In the lab, CH4N2O (P-421m) shows an optical gap of 6.18 eV (optical data). At the HSE06+D3 level, urea (CH4N2O) (P-421m) shows a theoretical band gap of 6.69 eV.